First-principles data

[EAM (force field)] A15 elemental iron: volume = 11.7 Å3/atom; vs experiment: Fe (Im-3m): volume = 11.76 Å³/atom (298 K, diffraction)